DFT results

At the DFT (PBEsol) level, NaAuSe (space group P4/nmm) (remark: doubtful) shows a Hill shear modulus of 13.40 GPa, a Hill-averaged Young's modulus of 36.43 GPa, an elastic stiffness constant C$_{11}$ of 62.72 GPa, an elastic stiffness constant C$_{12}$ of 34.12 GPa, an elastic stiffness constant C$_{13}$ of 32.80 GPa and an elastic stiffness constant C$_{33}$ of 63.98 GPa.
At the PET-OMAD-S (machine-learned potential) level, NiAs-type NbS (space group P6$_3$/mmc) (remark: doubtful: it relaxed to a cell whose proportions differ from the given one's by over 8%) shows a Hill shear modulus of 75.32 GPa, a Hill-averaged Young's modulus of 198.1 GPa, an elastic stiffness constant C$_{11}$ of 282.0 GPa, an elastic stiffness constant C$_{12}$ of 109.8 GPa, an elastic stiffness constant C$_{13}$ of 133.5 GPa and an elastic stiffness constant C$_{33}$ of 292.9 GPa.
At the rigid-ion Morse (force field) level, ZnSiO$_3$ (space group R32) shows a Hill shear modulus of 73.57 GPa, a Hill-averaged Young's modulus of 198.5 GPa, an elastic stiffness constant C$_{11}$ of 344.4 GPa, an elastic stiffness constant C$_{12}$ of 187.6 GPa, an elastic stiffness constant C$_{13}$ of 110.3 GPa and an elastic stiffness constant C$_{33}$ of 473.0 GPa.
At the PET-OMAD-S (machine-learned potential) level, Sc2GaAl2N5 (space group R3m) shows a Hill shear modulus of 66.99 GPa, a Hill-averaged Young's modulus of 177.1 GPa, an elastic stiffness constant C$_{11}$ of 282.8 GPa, an elastic stiffness constant C$_{12}$ of 109.5 GPa, an elastic stiffness constant C$_{13}$ of 94.19 GPa and an elastic stiffness constant C$_{33}$ of 330.4 GPa.
At the MACE-MPA-0 (machine-learned potential) level, Fe (space group Fm$\bar{3}$m) shows a Hill shear modulus of 75.62 GPa, a Hill-averaged Young's modulus of 162.4 GPa, an elastic stiffness constant C$_{11}$ of 113.9 GPa, an elastic stiffness constant C$_{12}$ of 38.38 GPa, an elastic stiffness constant C$_{44}$ of 120.0 GPa and a VRH Poisson's ratio of 0.074. As measured, Fe (Im-3m) has a Young's modulus of 210 GPa (welded) and a Poisson's ratio of 0.293 (293 K). As measured, Fe (bcc, Im-3m) has a shear modulus of 81.6 GPa.
According to rigid-ion Morse (force field), Li$_2$SiO$_3$ (space group Cmc2$_1$) has a Hill shear modulus of 40.41 GPa and a Hill-averaged Young's modulus of 104.8 GPa.
According to SevenNet-l3i5 (machine-learned potential), B$_3$P$_2$As (space group Cmc2$_1$) has a Hill shear modulus of 83.50 GPa, a Hill-averaged Young's modulus of 210.8 GPa, a VRH Poisson's ratio of 0.262, an empirical-model Hv of 12.61 GPa, a longitudinal wave speed c$_L$ in a polycrystal of 8.281 km/s and a polycrystalline shear wave velocity of 4.702 km/s.
According to DFT (PBEsol), InGaO$_3$ (space group R32) has a Hill shear modulus of 74.94 GPa, a Hill-averaged Young's modulus of 198.7 GPa, an elastic stiffness constant C$_{11}$ of 324.3 GPa, an elastic stiffness constant C$_{12}$ of 166.8 GPa and an elastic stiffness constant C$_{13}$ of 121.9 GPa.
At the EAM (force field) level, Co$_2$Ni (space group P4/nmm) shows a Hill shear modulus of 68.68 GPa, a Hill-averaged Young's modulus of 182.6 GPa, a VRH Poisson's ratio of 0.329, a longitudinal wave speed c$_L$ in a polycrystal of 5.527 km/s, a polycrystalline shear wave velocity of 2.790 km/s and a Debye characteristic temperature from elastic data of 417.8 K.
At the GFN1-xTB (tight binding) level, fcc Ag shows a Hill shear modulus of 23.73 GPa, a Hill-averaged Young's modulus of 66.55 GPa, an elastic stiffness constant C$_{11}$ of 133.2 GPa, an elastic stiffness constant C$_{12}$ of 103.6 GPa and an elastic stiffness constant C$_{44}$ of 32.61 GPa. In experiments on it, the shear modulus is 30.3 GPa (293 K, isotropic aggregate), the Young's modulus is 82.7 GPa (isotropic), the C11 is 124 GPa (fcc, 298 K), the C12 is 92 GPa (cubic, single crystal, 298 K, adiabatic) and the C44 is 45.5 GPa (single crystal, 298 K).
At the MACE-MPA-0 (machine-learned potential) level, GeSb$_7$ (space group R3m) shows a Hill shear modulus of 10.33 GPa, a Hill-averaged Young's modulus of 28.25 GPa, an elastic stiffness constant C$_{11}$ of 70.29 GPa, an elastic stiffness constant C$_{12}$ of 27.71 GPa, an elastic stiffness constant C$_{13}$ of 24.95 GPa and an elastic stiffness constant C$_{33}$ of 38.88 GPa.
According to PET-OMAD-S (machine-learned potential), Ta$_5$MoN$_6$ (space group Pmm2) has a Hill shear modulus of 197.0 GPa, a Hill-averaged Young's modulus of 490.9 GPa, a VRH Poisson's ratio of 0.246, a longitudinal wave speed c$_L$ in a polycrystal of 6.401 km/s, a polycrystalline shear wave velocity of 3.713 km/s and a Debye characteristic temperature from elastic data of 560.1 K.
According to DFT (PBEsol), In$_3$Ga$_2$AlAs$_6$ (space group P3m1) has a Hill shear modulus of 30.77 GPa, a Hill-averaged Young's modulus of 79.01 GPa, an elastic stiffness constant C$_{11}$ of 104.0 GPa, an elastic stiffness constant C$_{12}$ of 43.11 GPa, an elastic stiffness constant C$_{13}$ of 31.79 GPa and an elastic stiffness constant C$_{33}$ of 128.1 GPa.
At the rigid-ion Morse (force field) level, Sn$_2$GeSiO$_8$ (space group Cmmm) shows a Hill shear modulus of 130.4 GPa, a Hill-averaged Young's modulus of 334.0 GPa, a VRH Poisson's ratio of 0.281, a longitudinal wave speed c$_L$ in a polycrystal of 8.284 km/s, a polycrystalline shear wave velocity of 4.576 km/s and a Debye characteristic temperature from elastic data of 696.4 K.
At the PET-OMAD-S (machine-learned potential) level, C15 ScAl$_2$ shows a Hill shear modulus of 60.30 GPa, a Hill-averaged Young's modulus of 144.7 GPa, an elastic stiffness constant C$_{11}$ of 167.9 GPa, an elastic stiffness constant C$_{12}$ of 36.33 GPa, an elastic stiffness constant C$_{44}$ of 56.89 GPa and a VRH Poisson's ratio of 0.199.
At the DFT (PBEsol) level, cubic GeTe (space group Fm$\bar{3}$m) shows a Hill shear modulus of 46.10 GPa, a Hill-averaged Young's modulus of 109.0 GPa and a relative energy E$_{rel}$ (reference: R3m structure) of 9.84 meV atom⁻¹. Experimentally, GeTe (R3m) has a shear modulus of 20 GPa (resonant ultrasound spectroscopy at room temperature) and a Young's modulus of 50.9 GPa (resonant ultrasound spectroscopy at room temperature).
According to DFT (PBE), Ba$_3$ZrSn$_2$O$_9$ (space group P$\bar{3}$m1) has a Hill shear modulus of 88.30 GPa, a Hill-averaged Young's modulus of 219.0 GPa, an elastic stiffness constant C$_{11}$ of 257.6 GPa, an elastic stiffness constant C$_{12}$ of 81.32 GPa and an elastic stiffness constant C$_{13}$ of 82.15 GPa.
According to DFT (PBE), CuAu-ordered GaAs$_{0.5}$Sb$_{0.5}$ (space group P$\bar{4}$m2) (in the Ga$_2$PSb lattice) has a Hill shear modulus of 34.77 GPa, a Hill-averaged Young's modulus of 89.15 GPa, an elastic stiffness constant C$_{11}$ of 120.6 GPa, an elastic stiffness constant C$_{12}$ of 32.06 GPa, an elastic stiffness constant C$_{13}$ of 51.62 GPa and an elastic stiffness constant C$_{33}$ of 101.9 GPa.
According to PET-OMat-S (machine-learned potential), ordered Sn$_{0.5}$Ge$_{2.5}$N$_4$ (space group R$\bar{3}$m) has a Hill shear modulus of 144.0 GPa, a Hill-averaged Young's modulus of 344.6 GPa, an elastic stiffness constant C$_{11}$ of 411.1 GPa, an elastic stiffness constant C$_{12}$ of 100.8 GPa, an elastic stiffness constant C$_{13}$ of 64.63 GPa and an elastic stiffness constant C$_{33}$ of 420.3 GPa.
At the PET-OMat-S (machine-learned potential) level, Mn$_2$Co$_5$Ni (space group P4/mmm) shows a Hill shear modulus of 104.7 GPa, a Hill-averaged Young's modulus of 240.9 GPa, an elastic stiffness constant C$_{11}$ of 302.2 GPa, an elastic stiffness constant C$_{12}$ of 6.73 GPa, an elastic stiffness constant C$_{13}$ of 66.69 GPa and an elastic stiffness constant C$_{33}$ of 165.8 GPa.
According to DFT (PBEsol), cubic K3Bi (space group Fm-3m) has a Hill shear modulus of 6.78 GPa, a Hill-averaged Young's modulus of 17.31 GPa, an elastic stiffness constant C$_{11}$ of 15.82 GPa, an elastic stiffness constant C$_{12}$ of 11.46 GPa and an elastic stiffness constant C$_{44}$ of 13.79 GPa.
At the CHGNet 0.3.0 (machine-learned potential) level, La$_2$FeAlO$_6$ (space group P4/mmm) shows a Hill shear modulus of 80.05 GPa, a Hill-averaged Young's modulus of 208.0 GPa, an elastic stiffness constant C$_{11}$ of 280.2 GPa, an elastic stiffness constant C$_{12}$ of 127.7 GPa, an elastic stiffness constant C$_{13}$ of 119.8 GPa and an elastic stiffness constant C$_{33}$ of 260.4 GPa.
At the PET-OMAD-S+D3(BJ) (machine-learned potential) level, rhombohedral Sb2Se3 (space group R-3m) shows a Hill shear modulus of 23.17 GPa, a Hill-averaged Young's modulus of 60.13 GPa, an elastic stiffness constant C$_{11}$ of 82.92 GPa, an elastic stiffness constant C$_{12}$ of 28.68 GPa, an elastic stiffness constant C$_{13}$ of 38.47 GPa and an elastic stiffness constant C$_{33}$ of 68.51 GPa.
At the rigid-ion Morse (force field) level, ZrGeO$_4$ (space group P4/nbm) shows a Hill shear modulus of 94.48 GPa, a Hill-averaged Young's modulus of 253.0 GPa, a VRH Poisson's ratio of 0.339, a longitudinal wave speed c$_L$ in a polycrystal of 7.990 km/s, a polycrystalline shear wave velocity of 3.944 km/s and a Debye characteristic temperature from elastic data of 604.2 K.
At the SevenNet-l3i5 (machine-learned potential) level, ordered CuCl$_{0.5}$I$_{0.5}$ (space group Pmc2$_1$) shows a Hill shear modulus of 12.45 GPa and a Hill-averaged Young's modulus of 34.12 GPa.
According to PET-OMat-S (machine-learned potential), Nb$_3$W$_4$Mo (space group Cmm2) has a Hill shear modulus of 84.41 GPa, a Hill-averaged Young's modulus of 225.9 GPa, a VRH Poisson's ratio of 0.338, a longitudinal wave speed c$_L$ in a polycrystal of 5.024 km/s, a polycrystalline shear wave velocity of 2.485 km/s and a Debye characteristic temperature from elastic data of 323.9 K.
According to DFT (PBE), PbGe$_2$SiO$_8$ (space group P2) has a Hill shear modulus of 78.67 GPa, a Hill-averaged Young's modulus of 206.3 GPa, a VRH Poisson's ratio of 0.311, a longitudinal wave speed c$_L$ in a polycrystal of 6.460 km/s and a polycrystalline shear wave velocity of 3.382 km/s.
According to MACE-MPA-0 (machine-learned potential), ordered PdGe$_{0.25}$Si$_{0.75}$ (space group R3) has a Hill shear modulus of 16.54 GPa, a Hill-averaged Young's modulus of 47.40 GPa, an elastic stiffness constant C$_{11}$ of 163.1 GPa, an elastic stiffness constant C$_{12}$ of 98.56 GPa, an elastic stiffness constant C$_{13}$ of 98.45 GPa and an elastic stiffness constant C$_{33}$ of 141.0 GPa.
According to PET-OMat-S (machine-learned potential), WRuN$_2$ (space group P3m1) has a Hill shear modulus of 53.47 GPa, a Hill-averaged Young's modulus of 149.2 GPa, an elastic stiffness constant C$_{11}$ of 291.3 GPa, an elastic stiffness constant C$_{12}$ of 146.8 GPa, an elastic stiffness constant C$_{13}$ of 216.4 GPa and an elastic stiffness constant C$_{33}$ of 564.9 GPa.
According to PET-OMat-S (machine-learned potential), Cs₂LiSbCl₆ (space group P4/mmm, No. 123) has a Hill shear modulus of 8.78 GPa, a Hill-averaged Young's modulus of 22.14 GPa, an elastic stiffness constant C$_{11}$ of 47.35 GPa, an elastic stiffness constant C$_{12}$ of 10.01 GPa, an elastic stiffness constant C$_{13}$ of 8.61 GPa and an elastic stiffness constant C$_{33}$ of 13.80 GPa.
At the DFT (r2SCAN) level, ordered Sn$_{0.5}$Si$_{0.5}$O$_2$ (space group C222$_1$) (in the GeSiO$_4$ lattice) shows a Hill shear modulus of 13.60 GPa and a Hill-averaged Young's modulus of 33.56 GPa.
At the MACE-MPA-0 (machine-learned potential) level, Zn2InAl3O8 (space group Cm) shows a Hill shear modulus of 46.40 GPa and a Hill-averaged Young's modulus of 122.6 GPa.